HfTe₅ (#63) / r²SCAN+rVV10 / volume 33.6 Å^3/atom [measured: volume = 32.95 Å³/atom (diffraction)]
YScNi₂P₂ (#31) / r²SCAN / volume 15.0 Å^3/atom
Cs₂TiF₆ (#225) / PBE0 / volume 21.5 Å^3/atom [measured: Cs2TiF6 (P-3m1): volume = 18.59 Å³/atom (295 K, diffraction)]
LiBa₄HgTlF (#129) / r²SCAN / volume 37.9 Å^3/atom
NiFeReO₆ (#113) / r²SCAN+U / volume 10.5 Å^3/atom
K₃Pt₅Au (#74) / r²SCAN / volume 19.8 Å^3/atom
PbGeTe3 (P21/c) / r²SCAN+rVV10 / volume 33.0 Å^3/atom
Gd₂SiO₄Te (#57) / r²SCAN / volume 15.2 Å^3/atom [measured: volume = 15.05 Å³/atom (153 K, diffraction)]